Relaxed structures from a DFT study of interstitial K in Sb2S3 (Pnma)

They can include metastable forms and reference structures, such as a clean host or a free molecule. Learned potentials proposed many of the starting structures, and made any amorphous part.

A periodic cell (KS36Sb24, charge +1), relaxed in r2SCAN+rVV10:
61
Lattice="0 0 -11.2231 0 -11.4668 0 -11.522 0 0" pbc="T T T"
Sb -11.476 -10.357 -11.068
Sb -7.715 -10.359 -11.078
Sb -3.836 -10.377 -10.977
Sb -9.59 -6.925 -10.396
Sb -5.752 -6.945 -10.412
Sb -1.908 -6.947 -10.418
S -5.77 -1.477 -10.149
S -1.954 -1.479 -10.139
S -9.621 -1.444 -10.133
S -9.587 -9.192 -9.389
S -5.762 -9.199 -9.37
S -1.899 -9.195 -9.364
Sb -7.712 -2.537 -8.857
Sb -3.857 -2.546 -8.838
Sb -0.008 -2.543 -8.849
S -11.482 -6.269 -8.67
S -7.694 -6.266 -8.667
S -3.83 -6.254 -8.695
S -7.674 -0.467 -7.422
S -3.864 -0.466 -7.414
S -0.039 -0.465 -7.423
Sb -11.487 -8.245 -7.083
Sb -7.662 -8.247 -7.087
Sb -3.812 -8.249 -7.142
S -9.608 -3.35 -6.666
S -5.751 -3.332 -6.604
S -1.948 -3.328 -6.612
S -5.74 -7.115 -5.908
S -1.885 -7.11 -5.908
S -9.57 -7.173 -5.803
Sb -5.821 -1.022 -5.654
Sb -1.926 -1.021 -5.66
Sb -9.634 -1.117 -5.614
Sb -3.859 -4.185 -4.998
Sb -11.492 -4.469 -4.807
Sb -7.724 -4.469 -4.812
S -11.464 -10.117 -4.484
S -7.745 -10.116 -4.481
S -3.846 -10.078 -4.47
S -11.502 -2.163 -3.916
S -7.724 -2.168 -3.911
S -3.849 -2.061 -3.857
K -3.83 -6.964 -3.543
Sb -1.807 -9.251 -3.095
Sb -5.888 -9.234 -3.091
Sb -9.607 -8.967 -3.137
S -9.601 -5.131 -3.083
S -5.893 -5.011 -3.11
S -1.776 -5.015 -3.097
S -5.761 -11.138 -1.581
S -1.901 -11.147 -1.577
S -9.599 -11.006 -1.642
Sb -9.584 -3.135 -1.502
Sb -5.766 -3.102 -1.486
Sb -1.885 -3.109 -1.477
S -7.664 -8.132 -0.942
S 0.001 -8.131 -0.935
S -3.829 -8.151 -0.823
S -3.822 -4.327 -0.374
S -7.676 -4.259 -0.258
S -11.478 -4.257 -0.248

A periodic cell (KS36Sb24, charge -1), relaxed in r2SCAN+rVV10 with forces of up to 0.14 eV/Å left:
61
Lattice="0 0 -11.2231 0 -11.4668 0 -11.522 0 0" pbc="T T T"
Sb -5.752 -6.879 -10.684
Sb -1.798 -6.866 -10.698
Sb -9.543 -6.935 -10.619
S -9.644 -1.469 -10.087
S -5.764 -1.406 -10.139
S -2.007 -1.373 -10.133
S -5.758 -9.154 -9.758
S -1.87 -9.14 -9.79
S -9.579 -9.192 -9.615
Sb -3.867 -2.747 -9.177
S -3.833 -6.013 -9.027
S -7.613 -6.303 -8.869
S -0.017 -6.306 -8.851
Sb -7.711 -2.581 -8.859
Sb -0.05 -2.565 -8.855
K -3.765 -9.848 -7.732
Sb -11.485 -8.336 -7.301
Sb -7.654 -8.33 -7.315
S -7.64 -0.583 -7.335
S -0.092 -0.576 -7.336
S -3.885 -1.079 -7.157
Sb -3.839 -6.908 -6.664
S -9.632 -3.451 -6.732
S -5.828 -3.618 -6.41
S -1.903 -3.611 -6.409
S -9.566 -7.289 -6.14
S -1.324 -7.092 -5.685
S -6.295 -7.046 -5.72
Sb -9.645 -1.225 -5.7
Sb -5.817 -1.317 -5.44
Sb -1.965 -1.31 -5.405
Sb -3.86 -4.544 -4.839
S -11.512 -10.127 -4.68
S -7.685 -10.125 -4.689
S -3.84 -9.882 -4.69
Sb -7.712 -4.651 -4.728
Sb -0.012 -4.65 -4.744
S -11.488 -2.309 -3.77
S -7.78 -2.317 -3.769
S -3.85 -2.065 -3.62
Sb -9.596 -9.019 -3.466
Sb -5.812 -8.92 -3.416
Sb -1.869 -8.896 -3.43
S -5.861 -5.236 -3.009
S -1.856 -5.24 -3.017
S -9.614 -5.344 -2.889
S -9.584 -10.983 -1.889
S -5.787 -10.98 -1.913
S -1.864 -10.973 -1.919
Sb -1.874 -3.113 -1.662
Sb -5.828 -3.111 -1.648
Sb -9.611 -3.273 -1.519
S -3.827 -8.029 -1.276
S -11.459 -8.04 -1.153
S -7.711 -8.044 -1.146
S -3.848 -4.184 -0.423
Sb -3.814 -10.285 -0.268
Sb -11.512 -10.32 -0.151
S -0.031 -4.259 -0.225
S -7.65 -4.248 -0.219
Sb -7.652 -10.309 -0.131

A periodic cell (KS36Sb24, atomic moments summing to 0.6 μB), relaxed in r2SCAN+rVV10 with forces of up to 0.12 eV/Å left:
61
Lattice="0 0 -11.2231 0 -11.4668 0 -11.522 0 0" pbc="T T T"
Sb -5.803 -6.932 -10.724
Sb -1.786 -6.912 -10.735
Sb -9.553 -6.942 -10.602
S -9.647 -1.481 -10.072
S -5.778 -1.45 -10.141
S -2.008 -1.432 -10.14
S -1.849 -9.171 -9.791
S -5.763 -9.183 -9.746
S -9.579 -9.206 -9.615
Sb -3.88 -2.771 -9.131
S -3.809 -6.118 -9.032
S -7.619 -6.306 -8.876
S -0.007 -6.312 -8.872
Sb -7.722 -2.612 -8.862
Sb -0.047 -2.596 -8.859
K -3.744 -9.695 -7.669
Sb -11.471 -8.33 -7.315
Sb -7.664 -8.322 -7.31
S -7.654 -0.595 -7.349
S -0.098 -0.587 -7.347
S -3.884 -0.987 -7.232
S -9.635 -3.469 -6.683
Sb -3.834 -6.732 -6.63
S -5.806 -3.59 -6.414
S -1.928 -3.582 -6.412
S -9.572 -7.268 -6.129
S -6.281 -7.054 -5.716
S -1.361 -7.103 -5.718
Sb -9.642 -1.243 -5.628
Sb -5.852 -1.269 -5.536
Sb -1.918 -1.262 -5.52
Sb -7.702 -4.624 -4.771
Sb -0.028 -4.619 -4.774
S -11.512 -10.119 -4.694
S -7.682 -10.123 -4.707
S -3.834 -9.944 -4.676
Sb -3.865 -4.431 -4.649
S -11.491 -2.291 -3.793
S -7.779 -2.296 -3.799
S -3.863 -2.138 -3.648
Sb -9.597 -9.021 -3.482
Sb -5.802 -8.956 -3.417
Sb -1.878 -8.932 -3.416
S -5.833 -5.179 -2.995
S -1.891 -5.189 -2.998
S -9.618 -5.332 -2.934
S -9.573 -10.988 -1.903
S -5.776 -11.001 -1.907
S -1.867 -10.997 -1.919
Sb -9.604 -3.273 -1.568
Sb -5.834 -3.072 -1.563
Sb -1.86 -3.08 -1.568
S -3.827 -8.061 -1.264
S -11.452 -8.064 -1.163
S -7.695 -8.063 -1.146
S -3.847 -4.183 -0.387
Sb -11.499 -10.343 -0.151
Sb -3.807 -10.313 -0.245
S -7.656 -4.27 -0.233
S -0.022 -4.272 -0.236
Sb -7.652 -10.337 -0.131

A periodic cell (KS36Sb24, charge +1), relaxed in r2SCAN+rVV10 with forces of up to 0.11 eV/Å left:
61
Lattice="0 0 -11.2231 0 -11.4668 0 -11.522 0 0" pbc="T T T"
Sb -9.611 -7.294 -10.709
Sb -5.736 -6.976 -10.472
Sb -1.969 -6.971 -10.472
S -9.637 -1.409 -10.184
S -5.727 -1.358 -10.201
S -2.019 -1.372 -10.186
S -5.748 -9.281 -9.573
S -1.971 -9.274 -9.565
S -9.619 -9.384 -9.51
K -9.616 -4.511 -9.299
Sb -3.878 -2.522 -8.863
S -7.538 -6.414 -8.756
S -0.164 -6.406 -8.773
Sb -0.157 -2.255 -8.798
Sb -7.596 -2.231 -8.818
S -3.856 -6.307 -8.743
S -3.878 -0.493 -7.355
S -7.701 -0.34 -7.299
S -0.04 -0.345 -7.305
Sb -7.649 -8.343 -7.17
Sb -3.836 -8.318 -7.181
Sb -0.018 -8.339 -7.18
S -1.932 -3.352 -6.659
S -5.796 -3.358 -6.645
S -9.618 -3.35 -6.557
S -9.594 -7.158 -6.036
S -5.732 -7.219 -5.909
S -1.932 -7.223 -5.918
Sb -5.762 -1.12 -5.576
Sb -1.992 -1.12 -5.583
Sb -9.641 -1.115 -5.494
Sb -3.866 -4.566 -4.881
Sb -7.698 -4.542 -4.931
Sb -0.021 -4.548 -4.917
S -7.728 -10.01 -4.603
S -3.879 -10.039 -4.585
S -0.029 -10.013 -4.612
S -7.706 -2.293 -3.874
S -3.861 -2.283 -3.911
S -0.027 -2.29 -3.881
Sb -9.64 -8.953 -3.332
Sb -1.972 -8.952 -3.314
Sb -5.784 -8.945 -3.313
S -9.621 -5.229 -3.198
S -5.751 -5.2 -3.17
S -1.956 -5.201 -3.168
S -9.629 -11.022 -1.867
S -5.814 -11.013 -1.867
S -1.91 -11.015 -1.864
Sb -9.606 -3.235 -1.663
Sb -5.752 -3.222 -1.587
Sb -1.944 -3.227 -1.583
S -7.717 -8.145 -1.066
S -3.865 -8.113 -1.135
S -0.001 -8.14 -1.057
S -7.665 -4.354 -0.412
S -0.021 -4.356 -0.412
S -3.845 -4.314 -0.307
Sb -7.691 -10.458 -0.115
Sb -0.044 -10.453 -0.108
Sb -3.869 -10.329 -0.058

A periodic cell (KS36Sb24, charge -1), relaxed in r2SCAN+rVV10 with forces of up to 0.19 eV/Å left:
61
Lattice="0 0 -11.2231 0 -11.4668 0 -11.522 0 0" pbc="T T T"
Sb -7.591 -10.306 -11.216
Sb -9.492 -6.913 -10.591
Sb -1.844 -6.843 -10.648
Sb -5.7 -6.916 -10.52
S -5.839 -1.472 -10.186
S -9.646 -1.514 -10.148
S -2.009 -1.38 -10.085
S -1.906 -9.106 -9.706
S -9.569 -9.152 -9.549
S -5.631 -9.171 -9.519
Sb -3.919 -2.605 -8.981
S -3.798 -5.98 -8.903
Sb -7.735 -2.611 -8.872
Sb -0.053 -2.571 -8.865
S -7.606 -6.329 -8.788
S -11.497 -6.201 -8.823
S -7.699 -0.603 -7.352
S -0.002 -0.598 -7.355
Sb -7.608 -8.389 -7.257
Sb -11.299 -8.147 -7.295
S -4.048 -0.773 -7.268
K -2.277 -10.036 -6.992
Sb -3.826 -7.144 -6.663
S -9.641 -3.48 -6.684
S -5.822 -3.585 -6.491
S -2 -3.586 -6.51
S -9.452 -7.237 -6.026
S -6.226 -7.105 -5.72
Sb -9.667 -1.232 -5.689
S -1.279 -7.144 -5.63
Sb -5.858 -1.285 -5.504
Sb -2.036 -1.415 -5.312
Sb -3.887 -4.664 -4.921
Sb -0.043 -4.682 -4.763
Sb -7.726 -4.637 -4.769
S -11.512 -10.18 -4.554
S -7.677 -10.149 -4.616
S -3.875 -9.901 -4.53
S -7.775 -2.345 -3.781
S -0.054 -2.309 -3.802
S -3.861 -2.103 -3.653
Sb -9.6 -9.066 -3.366
Sb -5.836 -8.935 -3.298
Sb -1.873 -8.939 -3.268
S -5.846 -5.284 -3.052
S -1.913 -5.273 -3.055
S -9.665 -5.331 -2.98
S -9.543 -10.994 -1.76
S -5.777 -10.97 -1.782
S -1.864 -10.992 -1.786
Sb -1.946 -3.179 -1.65
Sb -5.817 -3.207 -1.633
Sb -9.627 -3.267 -1.529
S -11.459 -8.04 -1.086
S -3.812 -8.048 -1.149
S -7.655 -8.047 -1.019
S -3.862 -4.247 -0.378
S -7.691 -4.323 -0.272
S -0.04 -4.284 -0.264
Sb -3.794 -10.289 -0.069
Sb -11.5 -10.306 -0.044

A periodic cell (KS36Sb24, charge -1), relaxed in r2SCAN+rVV10 with forces of up to 0.10 eV/Å left:
61
Lattice="0 0 -11.2231 0 -11.4668 0 -11.522 0 0" pbc="T T T"
Sb -3.935 -10.545 -11.199
Sb -5.697 -6.912 -10.748
Sb -1.952 -6.93 -10.606
Sb -9.638 -6.842 -10.523
S -2.062 -1.351 -10.372
S -9.665 -1.286 -10.359
S -5.635 -1.25 -10.137
S -5.81 -9.118 -9.626
S -9.624 -9.115 -9.52
S -1.955 -9.122 -9.449
Sb -11.167 -2.79 -9.052
Sb -3.811 -2.528 -9.116
Sb -8.182 -2.815 -8.991
S -3.875 -6.151 -8.85
S -0.011 -6.239 -8.781
S -7.729 -6.097 -8.828
Sb -0.02 -8.275 -7.285
Sb -3.761 -8.066 -7.343
Sb -7.814 -7.978 -7.299
S -7.968 -0.882 -7.272
S -11.454 -0.746 -7.292
S -3.644 -0.733 -7.277
K -5.872 -10.389 -6.957
S -5.775 -3.783 -6.461
S -1.867 -3.684 -6.388
S -9.675 -3.674 -6.186
S -1.898 -7.135 -5.979
S -5.781 -7.166 -5.95
S -9.677 -7.1 -5.922
Sb -1.848 -1.332 -5.66
Sb -9.667 -1.284 -5.519
Sb -5.752 -1.648 -5.387
Sb -3.843 -4.762 -4.653
Sb -0.071 -4.697 -4.658
S -3.899 -10.066 -4.554
S -0.068 -9.993 -4.623
Sb -7.726 -4.765 -4.644
S -7.735 -10.068 -4.523
S -3.884 -2.424 -3.763
S -7.625 -2.44 -3.703
S -0.063 -2.478 -3.559
Sb -9.665 -8.928 -3.351
Sb -5.79 -8.956 -3.275
Sb -1.985 -8.943 -3.317
S -9.569 -5.346 -2.876
S -5.757 -5.28 -2.871
S -2.008 -5.309 -2.846
S -5.798 -10.995 -1.772
S -1.943 -10.963 -1.818
S -9.68 -10.927 -1.805
Sb -9.615 -3.19 -1.609
Sb -1.948 -3.143 -1.481
Sb -5.768 -3.158 -1.445
S -7.719 -8.032 -1.089
S -0.054 -8.024 -1.066
S -3.857 -8.055 -1.041
S -11.481 -4.258 -0.23
S -7.705 -4.27 -0.22
S -3.892 -4.297 -0.178
Sb -0.066 -10.302 -0.083
Sb -7.748 -10.267 -0.022

A periodic cell (KS36Sb24, atomic moments summing to 0.5 μB), relaxed in r2SCAN+rVV10 with forces of up to 0.13 eV/Å left:
61
Lattice="0 0 -11.2231 0 -11.4668 0 -11.522 0 0" pbc="T T T"
Sb -7.601 -10.294 -11.206
Sb -9.489 -6.896 -10.579
Sb -1.829 -6.851 -10.646
Sb -5.713 -6.907 -10.534
S -5.849 -1.488 -10.189
S -9.66 -1.5 -10.133
S -1.992 -1.416 -10.089
S -1.911 -9.091 -9.65
S -9.566 -9.129 -9.532
S -5.662 -9.148 -9.502
Sb -3.92 -2.633 -8.989
S -3.82 -5.984 -8.853
Sb -7.754 -2.618 -8.888
Sb -0.049 -2.621 -8.891
S -7.626 -6.281 -8.793
S -11.478 -6.156 -8.838
S -7.708 -0.601 -7.36
Sb -11.303 -8.077 -7.289
S -4.026 -0.743 -7.32
S 0.001 -0.67 -7.329
Sb -7.64 -8.313 -7.237
K -2.133 -10.11 -6.929
Sb -3.895 -7.457 -6.873
S -9.624 -3.504 -6.617
S -5.827 -3.568 -6.497
S -1.977 -3.639 -6.538
S -9.478 -7.145 -5.978
S -1.464 -7.105 -5.752
S -6.146 -7.042 -5.761
Sb -9.643 -1.249 -5.623
Sb -5.854 -1.25 -5.605
Sb -1.967 -1.472 -5.422
Sb -3.918 -4.669 -4.807
Sb -0.049 -4.688 -4.774
Sb -7.722 -4.591 -4.788
S -11.51 -10.133 -4.557
S -7.682 -10.098 -4.615
S -3.865 -10 -4.515
S -7.773 -2.319 -3.772
S -3.866 -2.349 -3.788
S -0.044 -2.332 -3.822
Sb -9.594 -9.031 -3.352
Sb -5.803 -8.958 -3.287
Sb -1.894 -8.956 -3.266
S -9.661 -5.299 -2.989
S -5.808 -5.233 -3.027
S -1.942 -5.242 -3.038
S -5.77 -10.967 -1.761
S -1.871 -10.979 -1.76
S -9.556 -10.969 -1.749
Sb -9.617 -3.241 -1.57
Sb -5.81 -3.155 -1.571
Sb -1.928 -3.164 -1.583
S -11.483 -8.024 -1.066
S -3.815 -8.041 -1.115
S -7.645 -8.04 -1.028
S -7.69 -4.305 -0.289
S -0.045 -4.284 -0.273
S -3.858 -4.241 -0.337
Sb -11.489 -10.29 -0.025
Sb -3.793 -10.267 -0.016

A periodic cell (KS36Sb24, charge +1), relaxed in r2SCAN+rVV10 with forces of up to 0.11 eV/Å left:
61
Lattice="0 0 -11.2231 0 -11.4668 0 -11.522 0 0" pbc="T T T"
Sb -3.773 -10.375 -11.086
Sb -0.005 -10.383 -11.092
Sb -7.651 -10.413 -10.979
Sb -9.583 -6.987 -10.411
Sb -5.747 -6.973 -10.401
Sb -1.897 -6.951 -10.397
S -9.64 -1.52 -10.185
S -5.831 -1.513 -10.181
S -1.974 -1.475 -10.17
S -9.603 -9.228 -9.357
S -5.735 -9.235 -9.378
S -1.921 -9.219 -9.397
Sb -7.73 -2.587 -8.884
Sb -3.876 -2.574 -8.889
Sb -0.066 -2.574 -8.894
S -7.663 -6.291 -8.687
S -3.815 -6.29 -8.665
S -0.022 -6.296 -8.669
S -7.733 -0.508 -7.456
S -3.92 -0.491 -7.467
S -0.021 -0.5 -7.466
Sb -11.514 -8.292 -7.106
Sb -7.656 -8.287 -7.119
Sb -3.815 -8.271 -7.088
S -1.964 -3.369 -6.714
S -9.623 -3.372 -6.647
S -5.822 -3.362 -6.644
S -9.592 -7.164 -5.908
S -5.736 -7.156 -5.88
S -1.895 -7.211 -5.812
Sb -9.698 -1.061 -5.697
Sb -1.986 -1.137 -5.655
Sb -5.804 -1.049 -5.701
Sb -7.726 -4.237 -5.043
Sb -3.841 -4.491 -4.852
Sb -0.089 -4.501 -4.853
S -0.071 -10.163 -4.508
S -7.702 -10.121 -4.493
S -3.797 -10.137 -4.475
S -3.845 -2.187 -3.959
S -0.081 -2.192 -3.965
S -7.724 -2.105 -3.904
K -7.708 -6.964 -3.472
S -9.792 -5.035 -3.156
Sb -9.722 -9.281 -3.145
Sb -5.654 -9.26 -3.092
Sb -1.93 -8.993 -3.149
S -1.955 -5.16 -3.121
S -5.633 -5.031 -3.141
S -1.899 -11.027 -1.653
S -9.613 -11.168 -1.602
S -5.762 -11.165 -1.586
Sb -1.937 -3.171 -1.535
Sb -9.647 -3.131 -1.529
Sb -5.753 -3.126 -1.515
S -3.842 -8.16 -0.97
S -11.51 -8.141 -0.925
S -7.673 -8.182 -0.805
S -7.695 -4.366 -0.437
S -3.831 -4.286 -0.284
S -0.03 -4.296 -0.291

A periodic cell (KS36Sb24, atomic moments summing to 0.6 μB), relaxed in r2SCAN+rVV10 with forces of up to 0.20 eV/Å left:
61
Lattice="0 0 -11.2231 0 -11.4668 0 -11.522 0 0" pbc="T T T"
Sb -1.873 -6.96 -10.56
Sb -5.79 -6.944 -10.578
Sb -9.589 -6.963 -10.482
S -6.256 -1.373 -10.398
S -1.514 -1.384 -10.32
S -9.613 -1.544 -9.999
S -5.741 -9.262 -9.686
S -1.934 -9.27 -9.665
S -9.595 -9.193 -9.412
Sb -3.902 -0.716 -9.397
S -3.837 -6.569 -8.821
S -7.613 -6.298 -8.753
Sb -11.52 -2.602 -8.807
Sb -7.698 -2.623 -8.835
S -0.043 -6.296 -8.748
K -3.715 -3.733 -8.587
Sb -11.482 -8.329 -7.267
Sb -7.646 -8.327 -7.265
S -7.609 -0.622 -7.259
S -0.02 -0.61 -7.224
Sb -3.808 -8.438 -7.051
S -3.817 -0.407 -6.973
S -9.568 -3.501 -6.518
S -5.73 -3.489 -6.38
S -1.866 -3.48 -6.329
S -9.562 -7.223 -6.028
S -5.699 -7.179 -5.958
S -1.908 -7.184 -5.957
Sb -9.539 -1.233 -5.554
Sb -5.793 -1.239 -5.391
Sb -1.748 -1.241 -5.315
Sb -7.654 -4.641 -4.759
S -7.696 -10.015 -4.66
S -0.028 -10.014 -4.665
Sb -11.486 -4.654 -4.745
Sb -3.802 -4.601 -4.699
S -3.852 -9.91 -4.512
S -11.431 -2.358 -3.753
S -7.71 -2.371 -3.748
S -3.819 -2.355 -3.646
Sb -5.846 -8.81 -3.368
Sb -1.857 -8.811 -3.363
Sb -9.616 -9.011 -3.331
S -9.568 -5.261 -2.985
S -5.772 -5.278 -3.002
S -1.833 -5.264 -2.997
S -9.605 -11.056 -1.911
S -5.823 -10.907 -1.907
S -1.846 -10.916 -1.908
Sb -5.75 -3.218 -1.536
Sb -1.839 -3.22 -1.485
Sb -9.553 -3.279 -1.413
S -3.838 -7.799 -1.263
S -11.461 -8.026 -1.055
S -7.73 -8.007 -1.078
Sb -3.833 -10.091 -0.313
S -3.804 -4.271 -0.294
S -11.478 -4.387 -0.189
S -7.647 -4.38 -0.198
Sb -7.663 -10.336 -0.108
Sb -0.018 -10.348 -0.106

A periodic cell (KS36Sb24, charge -1), relaxed in r2SCAN+rVV10 with forces of up to 0.12 eV/Å left:
61
Lattice="0 0 -11.2231 0 -11.4668 0 -11.522 0 0" pbc="T T T"
Sb -5.728 -7.194 -10.761
Sb -1.945 -6.95 -10.574
Sb -9.647 -6.915 -10.512
S -9.732 -1.168 -10.422
S -1.947 -1.116 -10.392
S -5.56 -1.282 -10.233
S -5.79 -9.316 -9.57
S -9.67 -9.23 -9.647
S -1.907 -9.232 -9.617
K -5.823 -4.364 -9.155
Sb -3.629 -2.179 -9.044
Sb -11.258 -2.532 -8.928
S -7.851 -6.385 -8.796
S -3.748 -6.403 -8.829
S -0.021 -6.278 -8.803
Sb -8.396 -2.489 -8.782
S -11.401 -0.584 -7.251
S -7.872 -0.584 -7.262
Sb -7.7 -8.341 -7.231
Sb -3.821 -8.348 -7.246
Sb -0.004 -8.287 -7.243
S -3.761 -0.431 -7.246
S -1.842 -3.49 -6.481
S -5.763 -3.467 -6.401
S -9.547 -3.522 -6.202
S -5.756 -7.141 -6.106
S -9.607 -7.187 -5.977
S -1.913 -7.181 -5.998
Sb -1.836 -1.215 -5.568
Sb -5.692 -1.215 -5.493
Sb -9.582 -1.169 -5.405
Sb -3.806 -4.568 -4.762
S -7.713 -9.974 -4.67
S -3.901 -9.972 -4.652
Sb -7.641 -4.601 -4.677
Sb -0.004 -4.609 -4.711
S -0.046 -9.959 -4.634
S -3.824 -2.255 -3.823
S -0.03 -2.354 -3.672
S -7.58 -2.313 -3.672
Sb -9.639 -8.871 -3.396
Sb -5.785 -8.923 -3.342
Sb -1.969 -8.878 -3.348
S -9.581 -5.259 -2.964
S -5.647 -5.209 -2.965
S -1.94 -5.197 -2.968
S -1.978 -10.957 -1.953
S -5.795 -10.997 -1.912
S -9.601 -10.932 -1.937
Sb -9.574 -3.16 -1.573
Sb -5.69 -3.138 -1.48
Sb -1.895 -3.136 -1.465
S -0.036 -8.02 -1.21
S -7.677 -8.084 -1.105
S -3.887 -8.068 -1.124
S -7.65 -4.263 -0.314
Sb -0.051 -10.265 -0.161
S -3.765 -4.298 -0.198
S -11.472 -4.215 -0.219
Sb -3.855 -10.535 -0.105
Sb -7.744 -10.389 -0.147

A periodic cell (KS36Sb24, charge -1), relaxed in r2SCAN+rVV10 with forces of up to 0.13 eV/Å left:
61
Lattice="0 0 -11.2231 0 -11.4668 0 -11.522 0 0" pbc="T T T"
Sb -9.481 -7.04 -10.748
Sb -5.657 -7.044 -10.697
Sb -1.829 -6.946 -10.413
S -10.173 -1.352 -10.374
S -5.189 -1.309 -10.449
S -1.943 -1.565 -9.996
S -5.654 -9.351 -9.721
S -9.564 -9.324 -9.727
Sb -7.673 -1.188 -9.48
S -1.832 -9.182 -9.398
S -7.566 -6.781 -8.969
Sb -3.876 -2.635 -8.871
S -11.39 -6.275 -8.785
S -3.831 -6.309 -8.787
Sb -0.057 -2.614 -8.799
K -8.028 -4.115 -8.454
Sb -11.424 -8.276 -7.276
Sb -3.761 -8.312 -7.254
S -3.934 -0.606 -7.295
S -0.028 -0.588 -7.262
S -7.791 -0.284 -7.136
Sb -7.599 -8.478 -6.97
S -5.847 -3.455 -6.459
S -1.955 -3.468 -6.502
S -9.708 -3.409 -6.286
S -1.834 -7.201 -6.023
S -9.457 -7.106 -6.002
S -5.702 -7.149 -5.979
Sb -5.823 -1.183 -5.523
Sb -2.035 -1.196 -5.53
Sb -9.776 -1.129 -5.403
Sb -3.924 -4.577 -4.787
S -11.448 -9.978 -4.685
S -3.839 -9.99 -4.693
Sb -0.064 -4.583 -4.733
Sb -7.749 -4.547 -4.643
S -7.636 -9.948 -4.503
S -3.886 -2.299 -3.813
S -7.716 -2.286 -3.65
S -0.115 -2.299 -3.732
Sb -1.88 -9.007 -3.379
Sb -5.664 -8.875 -3.275
Sb -9.604 -8.877 -3.242
S -9.674 -5.208 -2.972
S -5.757 -5.221 -3.004
S -1.991 -5.214 -3.013
S -1.857 -11.093 -2.019
S -9.628 -11.004 -1.888
S -5.608 -10.992 -1.906
Sb -5.72 -3.16 -1.501
Sb -9.663 -3.132 -1.491
Sb -1.949 -3.248 -1.429
S -7.631 -7.778 -1.289
S -3.702 -8.055 -1.153
S -11.511 -8.044 -1.16
Sb -11.472 -10.371 -0.164
Sb -3.765 -10.388 -0.186
S -3.85 -4.387 -0.213
S -0.03 -4.358 -0.236
S -7.686 -4.142 -0.241
Sb -7.617 -10.277 -0.065

A periodic cell (KS72Sb48, charge +1), relaxed in r2SCAN+rVV10:
121
Lattice="0 11.4668 -11.2231 0 -11.4668 -11.2231 -11.522 0 -11.2231" pbc="T T T"
S -11.504 -0.485 -29.869
Sb -11.502 3.193 -29.576
Sb -9.58 -1.154 -28.086
Sb -11.489 -4.517 -27.241
S -7.754 1.336 -26.995
S -11.495 -2.194 -26.378
S -7.69 -2.285 -26.328
Sb -9.614 2.529 -25.683
Sb -5.876 2.184 -25.613
S -9.618 -5.177 -25.542
S -9.596 6.29 -25.543
S -9.635 0.505 -24.169
S -5.788 0.304 -24.077
Sb -9.617 -3.161 -23.998
Sb -5.766 -3.204 -24.047
S -11.518 3.441 -23.446
S -7.662 3.36 -23.424
S -7.714 -4.276 -22.754
S -11.497 7.189 -22.756
S -7.675 7.226 -22.719
Sb -11.458 -10.339 -22.361
Sb -7.75 1.128 -22.363
Sb -3.842 1.094 -22.253
Sb -9.617 -6.898 -21.671
Sb -5.751 4.518 -21.65
Sb -9.581 4.567 -21.67
S -5.774 -1.47 -21.398
S -1.911 -1.471 -21.398
S -9.624 -1.435 -21.381
S -9.586 10.031 -21.381
S -9.593 -9.169 -20.682
S -9.613 2.297 -20.682
S -5.77 2.249 -20.641
S -1.914 2.249 -20.64
Sb -7.709 -2.529 -20.148
Sb -3.841 -2.514 -20.115
Sb -11.497 8.936 -20.144
Sb -7.663 8.929 -20.097
S -3.84 -6.218 -19.955
S -7.714 -6.236 -19.942
S -11.487 5.23 -19.942
S -7.671 5.195 -19.911
S -3.841 5.196 -19.919
S -3.843 -0.437 -18.658
S -7.708 -0.484 -18.646
S -7.617 10.978 -18.628
Sb -7.673 -8.246 -18.417
Sb -7.701 3.192 -18.351
Sb -3.841 3.183 -18.358
S -9.65 -3.398 -17.887
S -5.747 -3.321 -17.863
S -1.941 -3.322 -17.864
S -9.561 8.068 -17.888
S -5.752 8.014 -17.834
S -5.764 -7.138 -17.195
S -1.919 -7.135 -17.194
S -9.585 -7.177 -17.109
S -9.62 4.289 -17.107
S -5.768 4.3 -17.123
S -1.916 4.3 -17.124
Sb -9.634 -1.154 -16.863
Sb -5.804 -1.018 -16.901
Sb -1.893 -1.02 -16.904
Sb -5.754 10.299 -16.873
Sb -3.847 -4.182 -16.304
Sb -7.679 6.922 -16.104
Sb -3.847 6.901 -16.063
Sb -7.73 -4.515 -16.017
S -11.451 1.337 -15.771
S -3.844 1.496 -15.768
S -3.84 -10.136 -15.747
S -7.675 1.466 -15.746
S -0.013 1.467 -15.746
S -7.714 -2.191 -15.156
S -11.52 -2.284 -15.103
S -3.844 -2.073 -15.123
S -3.844 9.152 -15.06
K -3.844 -6.979 -14.83
Sb -9.594 2.528 -14.459
Sb -5.766 2.59 -14.497
Sb -1.924 2.591 -14.497
Sb -1.808 -9.281 -14.388
S -5.896 -5.028 -14.33
S -1.79 -5.032 -14.325
S -5.791 6.239 -14.329
S -1.901 6.24 -14.329
S -5.741 0.556 -12.981
S -1.944 0.556 -12.982
S -1.895 -11.163 -12.854
S -9.573 0.506 -12.943
Sb -9.6 -3.159 -12.772
Sb -1.927 8.265 -12.825
Sb -5.785 -3.088 -12.744
Sb -1.907 -3.088 -12.745
S -0.02 -8.106 -12.199
S -7.687 3.442 -12.221
S -3.841 3.477 -12.206
S -3.841 -8.156 -12.094
S -3.844 -4.303 -11.625
S -0.015 -4.241 -11.494
S -3.844 7.179 -11.546
Sb -7.647 1.176 -11.224
Sb -3.841 1.2 -11.221
Sb -0.036 1.177 -11.224
Sb -5.761 4.593 -10.482
Sb -1.918 4.594 -10.482
Sb -1.925 -6.95 -10.428
S -5.737 -1.437 -10.175
S -1.95 -1.435 -10.175
S -5.761 2.34 -9.466
S -1.921 2.34 -9.468
Sb -3.842 -2.547 -8.912
Sb -0.024 -2.536 -8.876
S -0.011 -6.272 -8.69
S -3.843 -0.529 -7.397
S -0.07 -0.49 -7.405
Sb -3.84 3.219 -7.243
Sb -0.01 3.222 -7.191
S -1.939 -3.454 -6.611
Sb -1.936 -1.171 -5.649
Sb -0.014 -4.542 -4.881
